Simulation summary

Calculations on rock-salt ZrN (-0.8% biaxial strain in the (110) plane) with r²SCAN+SOC yield a density of states within about 0.2 eV of the Fermi energy of 0.318 states/eV per atom, an avg. Fermi velocity v_F of 10.45 10⁵ m/s, a direction-averaged Drude plasma frequency of 8.923 eV and a direction-averaged ρλ of 6.702 10⁻¹⁶ Ω m². In experiments on ZrN (Fm-3m), the plasma energy is 8.08 eV (film, Drude-Lorentz fit to a published dielectric function).
With HSE06+D3(BJ), we obtain for Zr2SiPTe2 (P-4m2) a computed VBM–CBM gap of 0.00 eV.
With DFT-r2SCAN, we obtain for Zr3RuCd2 (P4/mmm) a computed VBM–CBM gap of 0.00 eV.
With r²SCAN+D3(BJ)-ATM, we obtain for CdMgS2 (Pmn21) (-1.2% uniaxial strain along [001]) a mean atomic volume of 23.6 Å³ per atom.
With WC, we obtain for PtAu4 (I4/m) (remark: doubtful) a density of states within about 0.4 eV of the Fermi energy of 0.387 states/eV per atom.
With DFT-r2SCAN, we obtain for CoAlGe (P4/nmm) (+1% biaxial strain in the (110) plane) a lattice parameter a of 3.931 Å, a cell length c of 5.535 Å, a density of 6.158 g/cc, a mean nearest-neighbour (NN) spacing of 2.460 Å, a shortest Al–neighbor distance in the first coordination shell of 2.479 Å and a maximum distance from Al to its first-shell neighbors of 2.974 Å.
Calculations on Y3Rh2Ag (P4/mmm) with DFT-HSE06 (remark: doubtful: it includes the strain energy of another functional's geometry) yield a ΔE_f of -0.82 eV per atom.
With DFT (LDA), we obtain for AgAuCdSiS4 (I-4) (remark: doubtful) a hole effective mass m_h* harmonically averaged over directions of 0.339 m_0.
With DFT-HSE06, we obtain for Ge5Si3 (R3m) (-1.2% uniaxial strain along [11-20]) a computed lowest direct bandgap of 1.344 eV, an E_strain of 1.547 meV atom⁻¹ and a uniaxial stress (tension positive) of -1.910 GPa.
Calculations on Cd3Hg3Se2S4 (Cm) with DFT-PBEsol yield a ΔE_f of -0.40 eV per atom.
With DFT-PBEsol, we obtain for Nb4Se3S (P-6m2) (at 5 GPa) a wavenumber of the lowest-lying optical phonon at the Brillouin zone centre (negative if imaginary) of 91.52 cm-1.
Calculations on Cs2TaOBrCl4 (I4mm) with DFT-r2SCAN (remark: without LO-TO splitting) yield a maximum zone-center phonon frequency (no LO-TO splitting) of 930 cm-1.
Calculations on MnPd5 (P-62m) with DFT-PBEsol (remark: not the ground state) yield a density of states within about 0.2 eV of the Fermi energy of 1.328 states/eV per atom, a spin polarization P close to the Fermi level of 20.09 %, a G_VRH of 52.46 GPa, a Young's modulus (Voigt–Reuss–Hill average) of 143.7 GPa, an elastic stiffness constant C11 of 253.9 GPa and an elastic stiffness constant C12 of 163.4 GPa.
Calculations on Pb3Ge3Si2 (Pmm2) (on the lattice of Sn3Ge3Si2) with DFT-PBEsol yield a density of states within about 0.2 eV of the Fermi energy of 0.150 states/eV per atom.
Calculations on Fe3Zn (Pm-3m) with DFT-HSE06 yield a computed VBM–CBM gap of 0.00 eV.
With SevenNet-l3i5 (machine-learned potential), we obtain for Sn3GeC4 (Amm2) a mean atomic volume of 15.6 Å³ per atom.
With r²SCAN+SOC, we obtain for Zn4SSeTe2 (R3m) (remark: doubtful: it includes the strain energy of another functional's geometry) a ΔE_f of -0.68 eV per atom.
With BEEF-vdW, we obtain for Ba3La4O9 (R3) a mean atomic volume of 20.3 Å³ per atom.
With DFT-PBEsol, we obtain for CdHgSe2 (Cm) (remark: without LO-TO splitting) a maximum zone-center phonon frequency (no LO-TO splitting) of 181 cm-1.
With DFT-HSE06, we obtain for K2LiInBr2Cl4 (P1) a computed lowest direct bandgap of 4.534 eV.
With MACE-MPA-0 (machine-learned potential), we obtain for Ba2Zn2SiIn (P-6m2) an incompressibility of 33 GPa.
With BEEF-vdW, we obtain for CaNb2O6 (C2/m) (-1% biaxial strain in the (001) plane) a computed lowest direct bandgap of 3.834 eV.
Calculations on Zn2Sb (P63/mmc) with LDA (VWN) yield a density of states within about 0.2 eV of the Fermi energy of 0.357 states/eV per atom.
With RS-DDH, we obtain for CsKWO2F4 (Cm) (-1.5% biaxial strain in the (001) plane) a computed VBM–CBM gap of 6.63 eV.
With r²SCAN+D3(BJ), we obtain for Sn2ZrSe6 (R-3) (-3.6% biaxial strain in the (0001) plane, other dimensions held) (remark: without LO-TO splitting) a maximum zone-center phonon frequency (no LO-TO splitting) of 274 cm-1.
With DFT-PBEsol, we obtain for RuRh4Ga5 (P4/mmm) a mean atomic volume of 13.4 Å³ per atom.
Calculations on KRb3Tl2I6 (C2) with DFT-HSE06 (remark: doubtful: it includes the strain energy of another functional's geometry) yield a mixing enthalpy with respect to Immm K2TlI3 and Immm Rb2TlI3 of 0.736 meV atom⁻¹.
Calculations on MoP (P-6m2) (+0.5% biaxial strain in the (0001) plane) with WC yield a density of states within about 0.2 eV of the Fermi energy of 0.404 states/eV per atom, an avg. Fermi velocity v_F of 6.044 10⁵ m/s, an E_strain of 0.914 meV atom⁻¹ and a half-trace of the in-plane stress tensor (compression negative) of 1.875 GPa.
With PET-OMAD-S (machine-learned potential), we obtain for Zn4Pt2InAl (P-6m2) a wavenumber of the lowest-lying optical phonon at the Brillouin zone centre (negative if imaginary) of 29.87 cm-1.
With OFR2, we obtain for NaScTe2 (R-3m) a hole effective mass m_h* harmonically averaged over directions of 0.300 m_0.
With DFT-HSE06, we obtain for Rb2AuCuTe2 (P-6m2) a computed lowest direct bandgap of 0.337 eV.
Calculations on Cd2ZnSe3 (Imm2) with mBEEF yield a mean atomic volume of 27.1 Å³ per atom.